DFT results

Q: What does DFT-PBE give for YSc3O6 (space group R3) (under biaxial strain of +3% in the (11-20) plane)?
A: The volume per atom is 12.9 Å³ per atom.

Q: What does DFT (LDA) give for PtPd2NiSi4 (space group Pm)?
A: The volume per atom is 13.7 Å³ per atom.

Q: What does DFT-PBEsol give for BiP (space group R3m)?
A: The volume per atom is 24.7 Å³ per atom.

Task: estimate the DFT-PBEsol result for CsCl-type RbI (space group Pm-3m) (-1% biaxial strain in the (001) plane).
Answer: volume per atom 40.6 Å³ per atom
Measurements on unstrained RbI (Fm-3m) find a volume of 49.21 Å³/atom (diffraction).